| compound | space group | case | functional | remark | average volume per atom [A^3/atom] | expt. |
|---|---|---|---|---|---|---|
| WTa3Si4 | No. 25 | - | PET-MAD-S 1.6 (machine-learned potential) | doubtful: it relaxed to a cell whose proportions differ from the given one's by over 8% | 15.3 | - |
| BaCaZr2O6 | No. 123 | - | PBEsol | - | 14.2 | - |
| Cs2AgYCl6 | No. 225 | - | PET-OMat-S (machine-learned potential) | - | 31.9 | - |
| Sb4S3Te3 | Immm | at 2 GPa | PET-OMat-S (machine-learned potential) | - | 26.9 | - |
| Sr4MnVO8 | No. 65 | - | PBE+U | - | 13.8 | - |
| zinc-blende GaSb | F-43m | - | rev-vdW-DF2 | - | 30.1 | - |
| AlCl3 | No. 12 | biaxial ε_∥ = -2.4%, (001) plane | PBE+D3(BJ) | - | 21.5 | unstrained AlCl3 (C2/m): volume 22.09 Å³/atom (diffraction) |
| Hg8S3Se3Te2 | No. 156 | - | LDA | - | 27.9 | - |
| Zn2SSe | P-4m2 | - | r2SCAN | - | 21.1 | - |
| Hf3Zr3N4O6 | Cm | +3% uniaxial strain along [010] | PET-MAD-S 1.6 (machine-learned potential) | - | 14.3 | - |
| MoZrCN | No. 123 | - | AM05 | - | 11.0 | - |
| Sr2Ti2O3Se3 | No. 65 | pressure: 3 GPa | PBE | - | 18.1 | - |
| ordered NiS0.5Se0.5 | No. 156 | - | LDA | - | 15.8 | - |
| ordered PbSe0.5Te0.5 | No. 166 | - | LDA | - | 29.5 | - |
| GaBAs2 | R3m | -1.5% biaxial strain in the (0001) plane | PET-OMAD-S (machine-learned potential) | - | 17.5 | - |
| zinc-blende ZnO | - | biaxial ε_∥ = -1%, (111) plane | PET-OMat-S (machine-learned potential) | - | 12.2 | unstrained ZnO (P63mc): volume 11.90 Å³/atom (293 K, diffraction) |
| B2 NiAl | - | - | LDA | - | 11.4 | volume 11.96 Å³/atom (diffraction) |
| HgCd2O3 | No. 8 | - | PBE | - | 17.6 | - |
| ZrWC2 | No. 25 | uniaxial [001] strain of -3% | PBE | - | 11.7 | - |
| Sr2TiVO6 | No. 123 | - | SevenNet-l3i5 (machine-learned potential) | - | 12.1 | - |
| SnSi2Ge3 | No. 9 | biaxial ε_∥ = -0.75%, (001) plane | PBE | - | 23.9 | - |
| ordered Sn0.5Ge0.5 | No. 160 | - | MACE-MPA-0 (machine-learned potential) | - | 29.2 | - |
| WMo3S6Se2 | No. 156 | biaxial ε_∥ = +1%, (0001) plane | GFN1-xTB (tight binding) | doubtful: it relaxed to a cell whose proportions differ from the given one's by over 8% | 18.3 | - |
| HfTiSi2O8 | No. 47 | biaxial ε_∥ = -4.5%, (010) plane | r2SCAN | - | 9.0 | - |
| Ta2NbP3 | No. 189 | - | r2SCAN | - | 17.9 | - |
| Ni6SnO8 | No. 9 | - | PBE+U | - | 18.4 | - |
| Al4PN3 | No. 215 | - | PBEsol | - | 12.6 | - |
| CsCl-type CsBr | - | - | WC | - | 37.6 | - |
| tetragonal BaTiO3 | - | - | r2SCAN+rVV10 | - | 12.8 | volume 12.86 Å³/atom (diffraction) |
| CO2 | No. 180 | - | SevenNet-l3i5 (machine-learned potential) | - | 8.4 | CO2 (Pa-3): volume 14.82 Å³/atom (150 K, diffraction) |
| Ba2SrZr2SnO9 | No. 156 | - | MACE-MPA-0 (machine-learned potential) | - | 14.9 | - |
| AuGaTe2 | No. 164 | - | PET-OMat-S (machine-learned potential) | - | 25.7 | - |